DFT results

formula & space group & system & measured & method & result \\
\hline
Co$_{7}$Fe$_{9}$ & Pm$\bar{3}$m & uniaxial ε_[110] = -2.4%, ε$_{⊥}$ = 0 & - & MEAM (force field) & energy relative to the unstrained structure 8.348 meV/atom; σ$_{uniaxial}$ (tensile > 0) -9.828 GPa \\
CN$_{2}$Sn & R$\bar{3}$m & - & - & DFT-r2SCAN & crystallographic density D$_{x}$ 4.064 g cm⁻³; average nearest-neighbor distance ⟨d$_{NN}$⟩ 1.568 Å; unit-cell parameter a 3.857 Å; length of lattice vector c 15.11 Å; average of the 6 shortest interatomic distances from the Sn site 2.570 Å \\
Al$_{2}$GaInO$_{6}$ & Cm & under biaxial strain of +1% in the (001) plane & - & HSE06@PBE & calculated min. direct gap 4.409 eV \\
cubic Mg$_{2}$Sn & - & fixed Mg$_{2}$Pb cell & unstrained Mg2Sn (Fm-3m): bulk modulus = 41.3 GPa (single crystal, from measured single-crystal elastic constants) & vdW-DF-cx & bulk modulus B 39 GPa \\
BiIn$_{2}$ & P6/mmm & - & - & SevenNet-0 (machine-learned potential) & volume 29.4 Å³/atom \\
Ni$_{3}$PdSi$_{2}$Sn$_{2}$ & Pm & - & - & PET-OMat-S (machine-learned potential) & volume 15.6 Å³/atom \\
MoS$_{2}$ & - & 2D sheet, uniaxial strain of +3% parallel to the shortest primitive vector, no Poisson relaxation & - & DFT-PBEsol & lowest optical phonon frequency at Γ (imaginary shown as negative) 279.9 cm⁻¹ \\
IrSi$_{4}$Ti$_{3}$ & Pm & - & - & r2SCAN+rVV10 & DOS near E$_{F}$ (about ±0.2 eV) 0.487 states/eV per atom \\
Ga3As2N & Cc & - & - & DFT-PBE & volume 19.3 Å³/atom \\
KTlTe & Pnma & - & - & DFT-PBEsol & volume 35.9 Å³/atom \\
InSbTe$_{3}$ & R3m & - & - & PBE+D3(BJ) & unit-cell parameter a 4.276 Å; length of lattice vector c 29.16 Å; crystallographic density D$_{x}$ 6.680 g cm⁻³; average nearest-neighbor distance ⟨d$_{NN}$⟩ 2.985 Å; shortest In nearest-neighbour distance 2.912 Å; longest In–X distance (X = first-shell neighbor) 3.108 Å \\
ScAlO3 & R3 & -1.5% biaxial strain in the (0001) plane & unstrained ScAlO3 (Pnma): volume = 9.30 Å³/atom (293 K, diffraction) & PET-MAD-S 1.6+D3(BJ) (machine-learned potential) & volume 9.8 Å³/atom \\